Within PET-OMat-S (machine-learned potential), Cs2SnGeI6 (R3m) (2 + 2 superlattice) is found to have a volume of 48.6 Å³/atom. Within r2SCAN+rVV10, MnPtSe<sub>2</sub>S<sub>2</sub> (P2/m) (superlattice, 4/4 stacking) is found to have a volume of 20.1 Å³/atom. WNi<sub>3</sub> (P4/mmm) was studied in DFT-r2SCAN, where its volume equals 11.8 Å³/atom. Within DFT-HSE06, A15 Mo<sub>3</sub>Ga is found to have a volume of 14.9 Å³/atom. In the lab, it shows a volume of 15.05 Å³/atom (45 K, diffraction). HfNb<sub>2</sub>N (P4/nmm) was studied in DFT-PBEsol, where its volume equals 14.8 Å³/atom. Within DFT-PBEsol, Cs2TeSeS4 (P1) is found to have a volume of 32.9 Å³/atom. Within AM05, Hf<sub>2</sub>TaWSi<sub>2</sub> (Pmn2<sub>1</sub>) (superlattice, 2/2 stacking) is found to have a volume of 16.6 Å³/atom. Within DFT-HSE06, CdHgTe2 (P3m1) (3 + 3 superlattice) is found to have a volume of 35.4 Å³/atom. Within AFQMC, CdSiO3 (Pm-3m) is found to have a volume of 9.1 Å³/atom. Measurements on CdSiO3 (P21/c) find a volume of 12.62 Å³/atom (293 K, diffraction). Within DFT-HSE06, LuAgTe<sub>2</sub> (P-3m1) is found to have a volume of 28.2 Å³/atom. BiInAs2 (R3m) was studied in PET-OMAD-S (machine-learned potential), where its volume equals 24.6 Å³/atom. Within DFT-r2SCAN, ordered Hf<sub>0.5</sub>Ti<sub>0.5</sub>V<sub>2</sub>MoN<sub>2</sub> (Pmn2<sub>1</sub>) (superlattice, 2/2 stacking) is found to have a volume of 11.6 Å³/atom. Within SOGGA, TiMnCo4Sn2 (P4/mmm) (1 + 1 superlattice) is found to have a volume of 13.1 Å³/atom. RbAlBiH (R3m) was studied in DFT-r2SCAN, where its volume equals 29.1 Å³/atom. ordered TaTeSe<sub>1.5</sub>S<sub>1.5</sub> (Pm) (superlattice, 1/1 stacking) was studied in DFT-PBEsol, where its volume equals 22.8 Å³/atom. PdAg4 (Immm) was studied in DFT-PBEsol, where its volume equals 16.2 Å³/atom. FeCoGaGe (P4/mmm) (superlattice, 2/2 stacking) was studied in MACE-MPA-0 (machine-learned potential), where its volume equals 12.0 Å³/atom. Within DFT-PBEsol, Fe<sub>2</sub>Co<sub>2</sub>PtNi (P6mm) (superlattice, 1/1 stacking) is found to have a volume of 11.6 Å³/atom. ordered Ba<sub>3</sub>Sn<sub>0.5</sub>Ge<sub>0.5</sub>O (Pmma) (superlattice, 2/2 stacking) was studied in DFT-PBEsol, where its volume equals 30.6 Å³/atom. Mg2Cd4S4TeSe (Cm) was studied in PET-OMat-S (machine-learned potential), where its volume equals 27.3 Å³/atom. LaYAl<sub>2</sub>O<sub>6</sub> (P4/mmm) (superlattice, 2/2 stacking) was studied in DFT-r2SCAN, where its volume equals 10.4 Å³/atom. Within PET-OMat-S (machine-learned potential), Zn2SeS (P-4m2) (1 + 1 superlattice) is found to have a volume of 21.9 Å³/atom. ST12 silicon was studied in TPSS, where its volume equals 18.0 Å³/atom. Experimentally, Si (Fd-3m) has a volume of 20.02 Å³/atom (298 K, diffraction). Within DFT-r2SCAN, Pb<sub>3</sub>SnTe<sub>4</sub> (C2/m) is found to have a volume of 34.3 Å³/atom.